First-principles data

Task: estimate the PBE+U result for NaFeTi3O8 (space group Cm, no. 8).
Answer: lattice constant a 12.40 Å, lattice constant b 3.842 Å, lattice constant c 6.574 Å and β of the conventional cell 107.5 °

Measurements on Ti2InC (P63/mmc) find a = 3.13, c = 14.06 Å (MAX phase) and a density of 6.2 g/cm³ (theoretical density from lattice parameters).
Task: estimate the PBEsol result for Ti2InC (space group P63/mmc, no. 194).
Answer: lattice constant a 3.108 Å, lattice constant c 14.03 Å, density 6.296 g/cm³, mean distance to the nearest neighbour 2.330 Å, shortest distance from Ti to its first shell of neighbours 2.107 Å and longest distance from Ti to its first shell of neighbours 2.107 Å

Measurements on NaO (P-62m) find a = 6.208, c = 4.46 Å (diffraction) and a density of 2.6 g/cm³ (hexagonal).
Q: What does r2SCAN give for NaO (space group P-62m)?
A: The lattice constant a is 6.144 Å, the lattice constant c is 4.425 Å, the density is 2.686 g/cm³, the mean distance to the nearest neighbour is 1.939 Å and the shortest distance from Na to another atom is 2.296 Å.

Task: estimate the r2SCAN result for SnGe2S3 (space group P4/mmm, no. 123).
Answer: lattice constant a 3.922 Å, lattice constant c 16.69 Å, density 4.661 g/cm³ and mean distance to the nearest neighbour 2.690 Å